{"formula": "Fe₇Co", "sg": "Im-3m, No. 229", "xc": "LAK", "average DOS within approximately ±0.4 eV of the Fermi level [states/eV per atom]": 0.542, "spin polarization near EF [%]": -59.65, "largest local magnetic moment (spin contribution) [μ_B]": 2.815}
{"formula": "L12 PtAu3", "sg": "Pm-3m", "xc": "DFT-LDA", "average DOS within approximately ±0.4 eV of the Fermi level [states/eV per atom]": 0.449, "ΔH_mix from the Fm-3m end members Pt and Au [meV/atom]": 35.24}
{"formula": "Co₃Sn₂S₂", "sg": "R-3m, No. 166", "case": "neutral S(Co), supercell size: 28 atoms", "xc": "revPBE", "average DOS within approximately ±0.4 eV of the Fermi level [states/eV per atom]": 0.513, "spin polarization near EF [%]": 15.72, "M_tot per cell [μ_B]": 4.595, "largest local magnetic moment (spin contribution) [μ_B]": 0.508}
{"formula": "L12 MnPt3", "sg": "Pm-3m", "xc": "GGA-PBE", "average DOS within approximately ±0.4 eV of the Fermi level [states/eV per atom]": 0.818, "spin polarization near EF [%]": 29.16, "largest local magnetic moment (spin contribution) [μ_B]": 3.811, "experiment": "ordered moment = 3.6 μB (Cu3Au type, for Mn, 77 K, neutron diffraction and magnetization)"}
{"formula": "Si₆GeC₂Sn₃", "sg": "Cm, No. 8", "xc": "LAK", "remark": "doubtful", "average DOS within approximately ±0.4 eV of the Fermi level [states/eV per atom]": 0.264}
{"formula": "HfTiSe₄", "sg": "P-3m1, No. 164", "xc": "LDA+SOC", "average DOS within approximately ±0.4 eV of the Fermi level [states/eV per atom]": 0.323}
{"formula": "LaNi₂P₂", "sg": "I4/mmm, No. 139", "case": "S(P), x_S = 25%", "xc": "GGA-PBEsol", "average DOS within approximately ±0.4 eV of the Fermi level [states/eV per atom]": 0.663}
{"formula": "Ta₃Se₄", "sg": "C2/m, No. 12", "xc": "r2SCAN meta-GGA", "average DOS within approximately ±0.4 eV of the Fermi level [states/eV per atom]": 0.444}
{"formula": "NbPt₂Si₃", "sg": "Pmc2₁, No. 26", "case": "neutral V(Si) (next to 1 Nb, 5 Pt and 2 Si), supercell size: 24 atoms", "xc": "r2SCAN meta-GGA", "average DOS within approximately ±0.4 eV of the Fermi level [states/eV per atom]": 0.420}
{"formula": "Nb₄CoSi", "sg": "P4/mcc, No. 124", "case": "As(Si), 1 in every 4 substituted", "xc": "GGA-PBEsol", "average DOS within approximately ±0.4 eV of the Fermi level [states/eV per atom]": 0.884}
{"formula": "TiAl2", "sg": "Cmcm", "case": "neutral Al vacancy (next to 8 Al and 4 Ti), 36-atom cell", "xc": "r2SCAN meta-GGA", "average DOS within approximately ±0.4 eV of the Fermi level [states/eV per atom]": 0.676}
{"formula": "SrCa₃Si₈", "sg": "C222, No. 21", "xc": "PBE+D3(BJ)", "remark": "doubtful", "average DOS within approximately ±0.4 eV of the Fermi level [states/eV per atom]": 0.279}
{"formula": "niobium disulphide (NbS₂)", "sg": "P6₃/mmc, No. 194", "xc": "PBE+D3(BJ)", "remark": "doubtful", "average DOS within approximately ±0.4 eV of the Fermi level [states/eV per atom]": 0.678}
{"formula": "Fe₅PtNi₄", "sg": "P4/mmm, No. 123", "case": "Mn(Fe) (site 2 of 3), x_Mn = 20%", "xc": "GGA-PBEsol", "average DOS within approximately ±0.4 eV of the Fermi level [states/eV per atom]": 0.917, "spin polarization near EF [%]": -26.36, "M_tot per cell [μ_B]": 16.59, "largest local magnetic moment (spin contribution) [μ_B]": 2.941}
{"formula": "Mg₂ScTa", "sg": "Pmm2, No. 25", "case": "Nb(Ta), x_Nb = 25%", "xc": "GGA-PBE", "average DOS within approximately ±0.4 eV of the Fermi level [states/eV per atom]": 0.899}
{"formula": "ReMoS2Se2", "sg": "C2/m", "xc": "PBE+D3(BJ)", "average DOS within approximately ±0.4 eV of the Fermi level [states/eV per atom]": 0.403}
{"formula": "Nb₂CN", "sg": "Pmm2, No. 25", "case": "neutral V(Nb) (next to 4 C and 2 N), supercell size: 32 atoms", "xc": "AM05", "average DOS within approximately ±0.4 eV of the Fermi level [states/eV per atom]": 0.453}
{"formula": "tetragonal rutile vanadium(IV) oxide", "case": "W(V), x_W = 12.5%", "xc": "DFT-LDA", "average DOS within approximately ±0.4 eV of the Fermi level [states/eV per atom]": 0.671, "spin polarization near EF [%]": 1.39, "M_tot per cell [μ_B]": 0.470, "largest local magnetic moment (spin contribution) [μ_B]": 0.099}
{"formula": "calcium iridate (CaIrO₃)", "sg": "Cmcm, No. 63", "case": "neutral V(O) (5-fold site), supercell size: 30 atoms", "xc": "GGA-PBEsol", "average DOS within approximately ±0.4 eV of the Fermi level [states/eV per atom]": 0.507}
{"formula": "fcc nickel", "xc": "rSCAN", "average DOS within approximately ±0.4 eV of the Fermi level [states/eV per atom]": 1.216, "spin polarization near EF [%]": -77.09, "largest local magnetic moment (spin contribution) [μ_B]": 0.710, "experiment": "ordered moment = 0.6 μB (for Ni, reduced to saturation at 0 K)"}
{"formula": "Cr2AlB2", "sg": "Cmmm", "xc": "GGA-PBE", "average DOS within approximately ±0.4 eV of the Fermi level [states/eV per atom]": 0.502}
{"formula": "CaHgBi", "sg": "F-43m, No. 216", "case": "Mg(Hg), 1 in every 8 substituted", "xc": "vdW-DF", "average DOS within approximately ±0.4 eV of the Fermi level [states/eV per atom]": 0.510}
{"formula": "MoTe2", "sg": "P21/m", "case": "Sb substituting for Te (site 3 of 4), 1 in 16", "xc": "DFT-LDA", "average DOS within approximately ±0.4 eV of the Fermi level [states/eV per atom]": 0.360}
{"formula": "MgSc₄CdAl₂", "sg": "R-3m, No. 166", "case": "neutral Sc(Cd), supercell size: 32 atoms", "xc": "GGA-PBE", "average DOS within approximately ±0.4 eV of the Fermi level [states/eV per atom]": 0.824}
{"formula": "TaTi₃Si₄", "sg": "Pmmm, No. 47", "case": "neutral Ti(Si) (site 2 of 2), supercell size: 32 atoms", "xc": "r2SCAN meta-GGA", "average DOS within approximately ±0.4 eV of the Fermi level [states/eV per atom]": 0.609}
{"formula": "Ta4CoNi", "sg": "I422", "xc": "revPBE", "average DOS within approximately ±0.4 eV of the Fermi level [states/eV per atom]": 0.914}
{"formula": "TiHfCN", "sg": "P4mm, No. 99", "case": "Zr(Hf) (next to 4 C and 2 N), x_Zr = 12.5%", "xc": "optB88-vdW", "average DOS within approximately ±0.4 eV of the Fermi level [states/eV per atom]": 0.262}
{"formula": "alpha-aluminium", "xc": "DFT-LDA", "average DOS within approximately ±0.4 eV of the Fermi level [states/eV per atom]": 0.410, "ħω_p (directional average) [eV]": 12.60, "direction-averaged ρλ [10⁻¹⁶ Ω m²]": 4.919, "experiment": "plasma energy = 14.98 eV, product of resistivity and mean free path = 7.6 10⁻¹⁶ Ω m² (single crystal, by Fuchs' model, residual resistivity against thickness)"}
{"formula": "TaNb3S4Se4", "sg": "P3m1", "case": "V substituting for Nb (site 2 of 3), 1 in 9", "xc": "PBE+D3(BJ)", "remark": "doubtful", "average DOS within approximately ±0.4 eV of the Fermi level [states/eV per atom]": 0.652, "spin polarization near EF [%]": -2.82}
{"formula": "Al₂Cu", "sg": "P-3m1, No. 164", "case": "Mn(Cu), 1 in every 9 substituted", "xc": "r2SCAN meta-GGA", "average DOS within approximately ±0.4 eV of the Fermi level [states/eV per atom]": 0.298, "spin polarization near EF [%]": -19.96, "M_tot per cell [μ_B]": 3.184, "largest local magnetic moment (spin contribution) [μ_B]": 3.382}
{"formula": "NbWMoReS₈", "sg": "Pmm2, No. 25", "xc": "SCAN", "average DOS within approximately ±0.4 eV of the Fermi level [states/eV per atom]": 0.343}
{"formula": "NbSnS₄", "sg": "P2/m, No. 10", "case": "neutral Sᵢ, supercell size: 24 atoms", "xc": "GGA-PBE", "average DOS within approximately ±0.4 eV of the Fermi level [states/eV per atom]": 0.299}